Q: What does r2SCAN, corrected for spin-orbit coupling give for WOF4 (P-1)?
A: The calculated least direct gap is 4.93 eV.

Task: estimate the r2SCANh result for dolomite (CaMg(CO3)2).
Answer: electronic permittivity 2.60

Task: estimate the revPBE result for L21 Ni2HfGa.
Answer: formation energy -0.53 eV per atom

Task: estimate the r2SCANh result for B20 CoSi (P213).
Answer: formation energy -0.37 eV per atom
In experiments on it, the formation enthalpy is -100 kJ/mol (298 K).

Task: estimate the revPBE result for NaCl-type YbTe.
Answer: isotropic shear modulus 25.1 GPa, isotropic Young's modulus 60.4 GPa, isotropic Poisson's ratio 0.201, elastic constant C11 86.5 GPa, elastic constant C12 7.3 GPa and elastic constant C13 7.3 GPa

Task: estimate the DFT (LDA) result for chalcostibite CuSbS2 (Pnma).
Answer: lattice constant a 5.960 Å, lattice constant b 3.729 Å and lattice constant c 14.015 Å
Experimentally, CuSbS2 (Pnma) has a = 6.016, b = 3.797, c = 14.499 Å (powder XRD, on the paper's own axes).

Task: estimate the LAK result for spinel ZnMn2O4.
Answer: volume 11.1 Å³ per atom
Measurements on ZnMn2O4 (I41/amd) find a volume of 10.80 Å³/atom (diffraction).

Task: estimate the PET-OMat (a learned potential that was trained on PBE), at its own relaxed structure and not DFT's result for tetragonal LaC2 (I4/mmm).
Answer: formation energy -0.17 eV per atom
Measurements on it find a formation enthalpy of -17 kcal/mol (298 K).

Task: estimate the optB88-vdW result for CaTaO2N (Pmc21).
Answer: lattice constant a 7.820 Å, lattice constant b 5.566 Å and lattice constant c 5.688 Å

Task: estimate the revPBE result for MgCr2O4 (Cmcm).
Answer: isotropic shear modulus 86.5 GPa, isotropic Young's modulus 222 GPa, isotropic Poisson's ratio 0.284, elastic constant C11 318 GPa, elastic constant C12 108 GPa and elastic constant C13 67.5 GPa

Q: What does LAK give for matlockite-type BiOBr (r2SCAN+rVV10 optimized structure)?
A: The calculated band gap is 2.82 eV.
In the lab, BiOBr (P4/nmm) shows a band gap of 2.6 eV (approximate value).

Q: What does r2SCAN+D3 give for KSi2P3 (C2/c)?
A: The lattice constant a is 10.112 Å, the lattice constant b is 10.110 Å, the lattice constant c is 20.935 Å and the cell angle β is 96.93 degrees.